[r²SCAN] MoN (molybdenum mononitride) [P6_3/mmc], +2.4% uniaxial strain along [0001], other dimensions held: E(ε) − E(0) = 12.86 meV atom⁻¹, longitudinal stress in uniaxial tension (+) or compression (−) = 16.93 GPa
[DFT-LDA] anti-CdI2-type dititanium monoxide: average volume per atom = 12 Å³/atom
[GGA-PBE] Cs2LiInBr6 [P4/mmm], on the lattice of Cs2LiInI6: calculated bandgap = 0.9 eV
[GGA-PBE] InAl2 [P-3m1]: lowest zone-center optical phonon frequency (negative if imaginary) = 37.60 cm⁻¹
[r²SCAN] ZrSnS2Se2 [C2], -3% uniaxial strain along [010]: calculated Eg^dir = 1.401 eV
[GGA-PBE] Ba2BiTaO6 [Pmm2], +4.5% biaxial strain in the (100) plane: d_max from Bi to its first coordination shell = 2.566 Å, perpendicular strain ε⊥ along the (100) normal = -1.751 %
[revPBE] CaMnSi [P4/nmm], +0.75% uniaxial strain along [001]: density of states within about 0.2 eV of the Fermi energy = 0.670 states/eV per atom, DOS spin polarization near EF = -33.07 %, highest spin moment of any atom = 2.482 μ_B; vs measured: unstrained CaMnSi (P4/nmm): ordered moment = 3.27 μB (powder, for Mn, neutron diffraction)
[GGA-PBE] Ba2HfPbO6 [P4/mmm]: lowest zone-center optical phonon frequency (negative if imaginary) = 67.53 cm⁻¹
[CHGNet 0.3.0 (machine-learned potential)] ScRu [Pm-3m], on the lattice of ScPt: incompressibility = 102 GPa
[PBE+D3(BJ)] Sb2Se3 (diantimony triselenide), two-dimensional (2D) nanosheet: calculated Eg^dir = 0.995 eV
[PET-OMat-S (machine-learned potential)] LuNiFeO4 [R3m], +1.2% biaxial strain in the (0001) plane: average volume per atom = 12 Å³/atom
[PBE+D3(BJ)] CsMgF3 [Pm-3m]: average volume per atom = 15 Å³/atom
[PET-OMat-S (machine-learned potential)] Al2PBi [R3m], on the lattice of Al2PSb: shear modulus (VRH average) = 25.69 GPa, VRH-averaged elastic modulus E = 68.02 GPa, c11 = 101.2 GPa, c12 = 45.58 GPa, c13 = 42.22 GPa, c33 = 116.8 GPa
[vdW-DF] layered Li2MnO3 [C2/m], -3% biaxial strain in the (001) plane: calculated Eg^dir = 1.928 eV; vs measured: unstrained Li2MnO3 (C2/m): band gap = 2.17 eV (powder, diffuse reflectance)
[GGA-PBEsol] Li6CuZn [P-6m2]: density of states within about 0.2 eV of the Fermi energy = 0.398 states/eV per atom
[GGA-PBEsol] Ga4PAs2Sb [Amm2] (remark: doubtful: it includes the strain energy of another functional's geometry): formation energy from the elements = -0.2 eV/atom
[GGA-PBEsol] MgCuBi [P4/nmm]: formation energy from the elements = -0.1 eV/atom
[MACE-MPA-0 (machine-learned potential)] Mg2CdZn2Se5 [R3m]: lowest zone-center optical phonon frequency (negative if imaginary) = 28.37 cm⁻¹
[GGA-PBE] Sc3AlSi [Pm-3m]: lowest zone-center optical phonon frequency (negative if imaginary) = 54.00 cm⁻¹
[r²SCAN] 2H-carborundum, started as wurtzite (remark: doubtful: it includes the strain energy of another functional's geometry): relative energy vs. the R3m polymorph = 3.92 meV atom⁻¹
[SevenNet-0 (machine-learned potential)] RhNi3Al4 [P4/mmm]: lowest zone-center optical phonon frequency (negative if imaginary) = 70.33 cm⁻¹
[PET-OMAD-S (machine-learned potential)] Sc3In3GaN7 [R3m]: average volume per atom = 12 Å³/atom
[PW91] rock-salt stannous telluride: average volume per atom = 33 Å³/atom; vs measured: volume = 31.55 Å³/atom (diffraction)
[SevenNet-l3i5+D3(BJ) (machine-learned potential)] ordered Mg0.25Zn0.75Te [Cm]: formation energy from the elements = -0.5 eV/atom
[r²SCAN] Al3P2As [Pmm2]: hole eff. mass (directional harmonic avg.) = 0.426 mₑ, energy difference ΔE with respect to the Pmn21 ordered configuration = 0.597 meV atom⁻¹
[DFT-LDA] Ba2HfRuO6 [P4/mmm], +1.6% biaxial strain in the (001) plane, other dimensions held (remark: not the ground state): magnetic moment per atom = 0.0 μ_B/atom
[r²SCAN+rVV10] ordered W0.25Mo0.75S2 [P-6m2], -2% biaxial strain in the (0001) plane: calculated bandgap = 0.9 eV
[vdW-DF-cx] VZr2S3Se3 [P3m1] (remark: doubtful: it includes the strain energy of another functional's geometry): formation energy from the elements = -1.4 eV/atom
[r²SCAN] Ni3In2Bi2 [C2/m], +3% biaxial strain in the (100) plane: average volume per atom = 20 Å³/atom
[LDA (VWN)] MgTiO3 [Pm-3m] (remark: doubtful): hole eff. mass (directional harmonic avg.) = 1.519 mₑ
[GGA-PBE] HfTa3Nb2N6 [P3m1] (remark: doubtful: it includes the strain energy of another functional's geometry): formation energy from the elements = -1.1 eV/atom
[HSE] Sn2ZrSiGe4 [Pm]: calculated Eg^dir = 0.659 eV